Task: estimate the r2SCAN meta-GGA result for Ba3Y2MoO9 in P-3m1, no. 164.
Answer: bulk modulus B 130 GPa

Q: What does r2SCAN meta-GGA give for Y2CF in P2/m, no. 10?
A: The bulk modulus B is 95 GPa.

Task: estimate the r2SCAN meta-GGA result for Ta9O21(AsO4) in I-4, no. 82.
Answer: bulk modulus B 190 GPa

Q: What does r2SCAN meta-GGA give for LiPrSn in P6_3mc, no. 186?
A: The bulk modulus B is 51 GPa.

Task: estimate the r2SCAN+U result for Ga4Cr2O9 in P-3c1, no. 165.
Answer: bulk modulus B 235 GPa

Task: estimate the r2SCAN+U result for GdNiO2 in C2/m, no. 12.
Answer: bulk modulus B 119 GPa

Task: estimate the r2SCAN meta-GGA result for O1-LiTiS2.
Answer: bulk modulus B 60 GPa

Q: What does r2SCAN meta-GGA give for LaAlSi2 in P-3m1, no. 164?
A: The bulk modulus B is 79 GPa.

Task: estimate the r2SCAN meta-GGA result for TiCu2 in P6/mmm.
Answer: bulk modulus B 150 GPa

Q: What does r2SCAN+U+rVV10 give for Ni(NO3)2·4H2O in P-1?
A: The bulk modulus B is 32 GPa.

Task: estimate the r2SCAN+U result for Fe2ZrO5 in Cmcm, no. 63.
Answer: bulk modulus B 169 GPa

Q: What does r2SCAN meta-GGA give for La5CuPb3 in P6_3/mcm, no. 193?
A: The bulk modulus B is 49 GPa.

Q: What does r2SCAN meta-GGA give for gamma-Cu5Zn8?
A: The bulk modulus B is 126 GPa.
In the lab, Cu5Zn8 (I-43m) shows a bulk modulus of 121 GPa (synchrotron powder XRD in a diamond anvil cell to 50 GPa).

Task: estimate the r2SCAN meta-GGA result for Zr4C2TeSe in P-6m2, no. 187.
Answer: bulk modulus B 150 GPa

Task: estimate the r2SCAN meta-GGA result for Co8Sn in I4/mmm, no. 139.
Answer: bulk modulus B 181 GPa

Task: estimate the r2SCAN meta-GGA result for Y4P3Se in I4/mmm, no. 139.
Answer: bulk modulus B 90 GPa

Task: estimate the r2SCAN meta-GGA result for MgCu2In2 in P-3m1, no. 164.
Answer: bulk modulus B 80 GPa

Task: estimate the r2SCAN meta-GGA result for Ni5Cu3 in R-3m.
Answer: bulk modulus B 200 GPa

Task: estimate the r2SCAN meta-GGA result for Sc3RhGaAl2Sn2 in Amm2, no. 38.
Answer: bulk modulus B 93 GPa

Task: estimate the r2SCAN meta-GGA result for BaSnO2 in P2_1/c, no. 14.
Answer: bulk modulus B 52 GPa

Q: What does r2SCAN+rVV10 give for GePO3F in P2_1/c, no. 14?
A: The bulk modulus B is 23 GPa.

Task: estimate the r2SCAN meta-GGA result for Sc3IrGaAl2Ge2 in Amm2, no. 38.
Answer: bulk modulus B 115 GPa

Q: What does r2SCAN+U give for SrNiF6 in R-3, no. 148?
A: The bulk modulus B is 29 GPa.

Q: What does r2SCAN meta-GGA give for Na2PtC2 in P-3m1?
A: The bulk modulus B is 56 GPa.